Measurements on MgAlB4 (phase not stated) find a band gap of 0 eV (a metal, no gap). At the HSE06 level, MgAlB4 in P6/mmm shows a calculated bandgap energy of 0.00 eV.

According to GFN1-xTB (tight binding), Ti4O5 in I4/m (ε_[001] = +2%, uniaxial) has a volume of 10.0 Å³/atom.

At the PET-OMat-S (machine-learned potential) level, BeAl2SiN4 in I-42m shows a G_Hill of 141.4 GPa, a polycrystalline Young's modulus (Hill) of 344.4 GPa, an elastic stiffness coefficient c11 of 317.1 GPa, an elastic stiffness coefficient c12 of 141.3 GPa, an elastic stiffness coefficient c13 of 144.2 GPa and an elastic stiffness coefficient c33 of 341.1 GPa.

According to HSE06, Sr2La2ZnW2O12 in R-3 (fixed Ba2La2ZnW2O12 cell) has a calculated minimum direct energy gap of 4.729 eV.

At the GGA-PBEsol level, ZrTiO4 in P2/c (-2% biaxial strain in the (010) plane) shows a hole eff. mass (directional harmonic avg.) of 1.619 m₀, an energy relative to the unstrained structure of 11.40 meV per atom and an avg. in-plane stress (+ = tension) of -8.903 GPa.

According to vdW-DF-cx, Zr4Ag in C2/m has a calculated bandgap energy of 0.00 eV.

According to HSE06+D3, CH4N2O in Pnma (under 2 GPa pressure) has a lattice parameter b of 7.109 angstrom, a cell parameter along the c axis of 4.706 angstrom, a volumetric mass density of 1.694 g/cm3, a ⟨dNN⟩ of 1.074 angstrom, a minimum first-shell distance around C of 1.261 angstrom and a distance from carbon to the furthest atom in its first coordination sphere of 1.341 angstrom.

According to GGA-PBEsol, LaRh2Si2 in I4/mmm has an enthalpy of formation of -1.11 eV per atom.

At the r²SCAN level, WMoIrCu in Pmm2 shows a volume of 14.4 Å³/atom.

When ZnSnAs2 (I-42d) is measured, the volume is 25.04 Å³/atom (diffraction). At the PET-OMAD-S (machine-learned potential) level, ZnSnAs2 in Pmm2 shows a volume of 25.0 Å³/atom.

At the PET-OMat-S (machine-learned potential) level, Ga2Al2NP3 in Cm shows a G_Hill of 54.07 GPa, a polycrystalline Young's modulus (Hill) of 135.4 GPa, a Voigt-Reuss-Hill Poisson ratio ν_VRH of 0.252, an empirically estimated Vickers hardness of 8.164 GPa, a longitudinal wave speed cL in a polycrystal of 6.840 km s⁻¹ and a vt (polycrystal) of 3.938 km s⁻¹.

At the r2SCAN+D3(BJ) level, TaSn4S7Se3 in P3m1 shows a calculated bandgap energy of 0.00 eV.